Computed values

| formula | symmetry | case | method | remark | result | expt. |
|---|---|---|---|---|---|---|
| InCuAg2S4 | Ama2, #40 | - | GGA-PBEsol | - | volume 21 Å³/atom | - |
| AgPS | Pnma, #62 | under an applied pressure of 2 GPa | GGA-PBEsol | - | calculated band gap 0.0 eV | - |
| stannite Cu2HgSiTe4 | I-42m | at 1 GPa | r2SCAN0 | - | calculated smallest direct gap 1.673 eV | - |
| Sc2TiZnN | P4/mmm | - | LDA | - | energy of formation -1.1 eV/atom | - |
| ordered Mg0.25Cd0.75S | R-3m, #166 | - | HSE06 | - | calculated band gap 1.7 eV | - |
| Ge6Si5C5 | Cm | at 2 GPa | GGA-PBEsol | - | volume 14 Å³/atom | - |
| IrReMoGe | F-43m, #216 | - | PET-OMat-S (machine-learned potential) | - | shear modulus (Hill average) 13.60 GPa; Young's modulus (Hill average) 40.05 GPa; elastic constant C11 250.6 GPa; elastic constant C12 238.2 GPa; elastic constant C44 22.86 GPa; Poisson's ratio (Hill average) 0.472 | - |
| Ge2HfSe2Te2 | C2/m, #12 | - | r2SCAN+rVV10 | - | density of states within about 0.2 eV of the Fermi level 0.046 states/eV per atom | - |
| Hf4CN | Cmmm, #65 | - | MACE-MPA-0 (machine-learned potential) | - | energy of formation -1.0 eV/atom | - |
| Pt9FeTi2 | P4/mmm, #123 | - | r²SCAN | not the ground state; without LO-TO splitting | top optical phonon 249 cm-1 | - |
| C18H12N2O2 | C2, #5 | under an applied pressure of 4 GPa | r2SCAN+D3(BJ) | - | calculated smallest direct gap 2.858 eV | - |
| ordered NiBr0.5Cl1.5 | P1, #1 | P1 ordering, 36% unlike pairs | r²SCAN | doubtful: the gap is so narrow that the bands may be inverted | mean electron mass 1.42 m_e | - |
| Sn4AuPt2 | R-3m, #166 | - | r²SCAN | - | volume 22 Å³/atom | - |
| AuAg2RbS2 | C2/m, #12 | C2/m ordering, 33% unlike pairs | HSE06 | - | energy relative to the C2/m order with 67% unlike pairs 6.827 meV/atom | - |
| Ag2GeS3 | Cmc21 | +2.4% biaxial strain in the (100) plane | HSE06 | - | calculated smallest direct gap 1.816 eV; energy relative to the unstrained cell 6.248 meV/atom; mean in-plane stress, positive in tension 1.893 GPa | unstrained Ag2GeS3 (Cmc21): smallest direct gap = 2.13 eV (powder, UV-vis diffuse reflectance) |
| alpha-Sb2Te3 | - | - | GW (G₀W₀@HSE06) | - | calculated smallest direct gap 0.398 eV | - |
| HfY3N4 | Cmmm, #65 | - | HSE06 | - | density of states within about 0.2 eV of the Fermi level 0.117 states/eV per atom | - |
| Ag3Cu3Ti2 | Pmm2, #25 | (001) in-plane biaxial strain of -1.2% | MACE-MPA-0 (machine-learned potential) | - | volume 15 Å³/atom | - |
| Ni2Pd3Co4 | C2/m, #12 | - | PET-OMat-S (machine-learned potential) | - | bulk modulus 163 GPa | - |
| SnZnAl2N4 | Pm, #6 | - | r²SCAN | - | mean electron mass 0.20 m_e | - |
| MnCu2SiS3Se | Cm, #8 | under an applied pressure of 2.5 GPa | HSE06 | - | largest spin moment on one atom 4.460 μB | - |
| α-N | Pa-3, #205 | -3.6% strain applied along the [110] axis | rev-vdW-DF2 | doubtful | hole mass (harmonic mean over directions) 6.594 m_e | - |
| TaSrH7 | P21/m, #11 | under an applied pressure of 6 GPa | HSE06 | - | lattice constant a 3.656 Å; lattice constant b 6.616 Å; lattice constant c 6.674 Å; density 5.693 g/cm³; mean distance to the nearest neighbour 1.851 Å; shortest distance from Ta to its first shell of neighbours 1.747 Å | - |
| MgAl2O4 spinel | Fd-3m | - | DSH | - | calculated band gap 9.0 eV | - |